First-principles data

| crystal | symmetry | case | functional | remark | result | observed |
|---|---|---|---|---|---|---|
| CSiO4 | C2 | - | MS2 | - | average electron effective mass 0.56 m_e | - |
| InB3P4 | P-43m | - | DFT (LDA) | - | volume 14 Å3/atom | - |
| GaS | - | sheet | hybrid DFT (HSE06) | - | electron affinity (EA) 3.5 eV | - |
| ZnSiN2 | R3m | - | PBE+D3 | doubtful | average high-frequency dielectric constant 5.953 | - |
| cubic SrTiO3 | Pm-3m | - | SCAN | - | volume 12 Å3/atom | volume 11.91 Å³/atom (diffraction) |
| La2ZnTiO6 | R-3 | - | DFT-PBEsol | - | lattice parameter along the a axis 5.606 Å; c lattice constant 13.34 Å; mass density 6.683 g cm⁻³; average nearest-neighbor distance 2.045 Å | - |
| Ba2ScTaO6 | Pmm2 | -2% biaxial strain in the (010) plane | MACE-MPA-0 (machine-learned potential) | - | volume 14 Å3/atom | - |
| Ba2ZrSnO6 | P4/mmm | - | SevenNet-l3i5 (machine-learned potential) | - | ΔEf -2.7 eV/atom | - |